First-principles data

With PBE, we obtain for TaVO5 in I4mm a cell volume per atom of 17.4 Å³/atom. Experimentally, TaVO5 (Pnma) has a volume of 16.19 Å³/atom (diffraction).